## MnO (P-43m)
r²SCAN+U results
calculated band gap: 0.86 eV
experiment: MnO (Fm-3m): band gap = 3.6 eV

## K2HfF6 (Fm-3m)
r²SCAN+rVV10 results
calculated band gap: 8.15 eV

## Ho4OsCu3 (Pm)
r2SCAN results
remark: 4f levels left out
calculated band gap: 0.00 eV

## Li2FeAuAs2 (P-4m2)
r2SCAN results
calculated band gap: 0.46 eV

## K2PtI2F2 (Immm)
HSE06 results
calculated band gap: 1.13 eV

## Li3PSe4 (lithium tetraselenophosphate) (P-43m)
DD-r²SCANH with spin-orbit coupling results
calculated band gap: 4.56 eV

## LiMgP (P4/nmm)
r²SCANh results
calculated band gap: 2.45 eV
experiment: LiMgP (cubic MgAgAs type (C1b, half-Heusler), F-43m): band gap = 2.3 eV (powder, 300 K, UV-Vis diffuse reflectance)

## LaCdAsO (P4/nmm)
DD-r²SCANH with spin-orbit coupling results
calculated band gap: 2.00 eV